Calculated properties

[r2SCAN] monoclinic Ge2Bi2S5 (space group Cm): electron effective mass = 0.33 m_0
[HSE06] trigonal InAlSb2 (space group P3m1), (11-20)-oriented surface, 9.1 Å thick: ionization energy = 5.27 eV
[WC] 2H-AgGaO2 (space group P63/mmc), N substituting for O, 25% N: total spin moment per cell = 0.976 μ_B, maximum local spin moment = 0.374 μ_B
[PBE] cubic Zr4GeC3 (space group P-43m): enthalpy of formation = -0.12 eV atom⁻¹
[PBE+SOC] tetragonal NbSiAs (space group P4/nmm), (100)-oriented surface, 7.0 Å thick: average DOS within approximately ±0.2 eV of the Fermi level = 0.597 states/eV per atom
[HSE06@PBE] baddeleyite-type TaNO, (010)-oriented surface, 10.1 Å thick: electron affinity (EA) = 2.24 eV
[PET-OMat-S (machine-learned potential)] orthorhombic Cu3CdAl8 (space group Cmmm), neutral cadmium on the aluminum site (Cd_{Al}) (next to 5 Al, 2 Cd and 2 Cu), 24-atom supercell, referenced to the pure elements: formation enthalpy = 0.51 eV
[PBE+D3(BJ)] trigonal Al3GaTe2SeS (space group P3m1): mass density = 4.051 g/cc, avg. NN distance rNN = 2.506 Å, unit-cell parameter a = 3.862 Å, c-axis lattice parameter = 16.40 Å, mean separation ⟨d⟩ between gallium and its 4 closest neighbors = 2.587 Å, mean separation ⟨d⟩ between aluminum and its 4 closest neighbors = 2.511 Å
[r2SCAN+D3(BJ)] hexagonal ZnIn2S4 (space group P6_3mc), 2D form, 1-layer: theoretical energy band gap = 0.00 eV [experimental value: ZnIn2S4 (hexagonal layered, P63mc): band gap 2.88 eV (few layers, 20 layers, optical absorption)]
[r2SCAN+rVV10] rhombohedral NaYAsBr (space group R3m), (11-20)-oriented surface, 16.5 Å thick: ionization energy = 4.36 eV
[PBE+D3(BJ)] trigonal Ga4Te3S (space group P3m1): enthalpy of formation = -0.37 eV atom⁻¹
[PBEsol] tetragonal ZrO2 (space group P4_2/nmc), (100)-oriented surface, 8.9 Å thick: ionization energy = 5.19 eV
[r2SCAN] monoclinic HfZr3Se4S4 (space group C2): mass density = 4.902 g/cc, avg. NN distance rNN = 2.527 Å, unit-cell parameter a = 7.359 Å, unit-cell edge length b = 11.21 Å, c-axis lattice parameter = 7.359 Å, interaxial angle β in the conventional cell = 90.05 degrees
[PBE] monoclinic Pd2Au3Cu2Si3 (space group P2/m) (remark: doubtful: it includes the strain energy of another functional's geometry): enthalpy of formation = -0.10 eV atom⁻¹
[PBEsol] Li4CaMgSi2 (space group R3m), neutral Li vacancy (next to 4 Li, 3 Mg and 3 Si), 32-atom cell: average outward relaxation of the first-neighbor shell around the defect = -0.276 Å, max. displacement of host atoms = 0.977 Å
[r2SCAN+rVV10] monoclinic ScVB2 (space group P2_1/m), (010)-oriented surface, 6.1 Å thick: electron work function = 3.68 eV
[LDA] gamma-SnF2 (space group P41212), (001) surface, 6.2 Å film: theoretical energy band gap = 2.83 eV
[MACE-MPA-0+D3(BJ) (machine-learned potential)] Sn3SiGe2C6 (space group Cm): average volume per atom = 13.7 Å³/atom
[PET-OMat-S (machine-learned potential)] orthorhombic NbMo (space group Cmmm), (010)-oriented surface, 13.8 Å thick: γ_surf = 2.38 J/m2
[PBEsol] rhombohedral LiNbF6 (space group R-3), -2% in-plane biaxial strain, (0001)-oriented (pseudocubic {111}): theoretical largest Eg near the Fermi energy = 5.489 eV, theoretical HOMO-LUMO gap = 5.489 eV
[PBE+D4] trigonal GaAl3N4 (space group P3m1), (11-20)-oriented surface, 6.3 Å thick: electron affinity (EA) = 3.30 eV
[PBEsol] FeMoSi2 (space group P21), (001) surface, 4.7 Å film: avg. NN distance rNN = 2.382 Å, slab thickness between the outermost nuclei = 3.276 Å, closest atom–atom distance = 2.337 Å
[MACE-MPA-0 (machine-learned potential)] monoclinic K12C2TeSe (space group P2/m): enthalpy of formation = 0.16 eV atom⁻¹
[GW (G0W0 from PBEsol)] orthorhombic K2LiP (space group Cmcm): theoretical energy band gap = 1.47 eV